Q: What does PW91 give for tantalum molybdenum telluride (TaMoTe4) in P-6m2, no. 187 (remark: doubtful: it includes the strain energy of another functional's geometry)?
A: The enthalpy of formation is -0.3 eV per atom.

Q: What does HSE06@PBE give for RbAuBr4 (rubidium tetrabromoaurate) in P2_1/c, no. 14?
A: The calculated direct band gap is 2.641 eV.

Task: estimate the PET-OMAD-S+D3(BJ) (machine-learned potential) result for In3Ga2AlAs6 in P-4m2.
Answer: K0 64 GPa

Q: What does GW (G₀W₀@PBE) give for HfSiO4 (hafnium silicate) in Cmmm, no. 65?
A: The calculated band-gap energy is 3.8 eV.
When HfSiO4 (amorphous) is measured, the band gap is 6.0 eV.

Q: What does DFT (r2SCAN) give for bromargyrite (silver bromide) ((111) biaxial strain, ε = +0.5%) (remark: doubtful)?
A: The hole conductivity effective mass (directional harmonic mean) is 0.577 m_0.
Measurements on unstrained AgBr (Fm-3m) find a hole mass of 0.79 m_e (single crystal, polaron mass; one of two values from band anisotropy, cyclotron resonance).

Q: What does PET-OMAD-S (machine-learned potential) give for NbP in I41md?
A: The mean atomic volume is 16 Å³ per atom.

Q: What does MACE-MPA-0 (machine-learned potential) give for Na7AgB4O10 in P1?
A: The lowest q = 0 optical phonon frequency ν_opt (minus sign if imaginary) is 61.58 cm^-1.

Q: What does DFT (PBE) give for Mo6CoIr in Pm-3 (+1.5% biaxial strain in the (111) plane)?
A: The net spin moment is 0.2 μB/atom.

Q: What does DFT (r2SCAN) give for RuO2 in P42/mnm?
A: The density of electronic states g(E) within roughly 0.2 eV on either side of the Fermi level is 0.492 states/eV per atom.

Q: What does rev-vdW-DF2 give for AgBSi in P6_3/mmc, no. 194?
A: The calculated band-gap energy is 0.0 eV.

Task: estimate the GFN1-xTB (tight binding) result for hafnium titanium oxide (HfTi3O8) in C2/m, no. 12 ((100) biaxial strain, ε = +4.5%).
Answer: mean atomic volume 10 Å³ per atom

Task: estimate the DFT (PBE) result for fcc platinum.
Answer: mean atomic volume 16 Å³ per atom
Experimentally, it has a volume of 15.08 Å³/atom (diffraction).

Task: estimate the DFT (PBEsol) result for Zn5S3Se2 in R3m, no. 160 (under 2 GPa).
Answer: hole conductivity effective mass (directional harmonic mean) 0.333 m_0

Task: estimate the DFT (PBEsol) result for potassium mercury antimonide (KHgSb) in P6_3/mmc, no. 194 (uniaxially strained by -3% along [1-100]).
Answer: strain averaged over the two transverse directions 1.237 %

Task: estimate the PET-MAD-S 1.6 (machine-learned potential) result for HfTiO4 (hafnium titanate) in Pmmm, no. 47 ((001) biaxial strain, ε = -2%).
Answer: total energy per atom referenced to zero strain 18.04 meV/atom and avg. in-plane stress (+ = tension) -13.07 GPa

Task: estimate the GFN1-xTB (tight binding) result for SnSi5C6 in P3m1, no. 156 ((0001) biaxial strain, ε = -1.5%).
Answer: hole conductivity effective mass (directional harmonic mean) 1.310 m_0